Compound; Space group; Case; Method; Remark; Calculated largest eigenvalue gap in the neighborhood of the Fermi level [eV]; measured
orthorhombic ordered Mg0.25Zn0.75O; Pmc2_1; point defect N_O (site 1 of 4), x_N = 6.25%; HSE06 hybrid DFT; doubtful; 1.822; Mg0.25Zn0.75O (alloy, wurtzite, P63mc): band gap 3.8 eV (film, 300 K, optical absorption)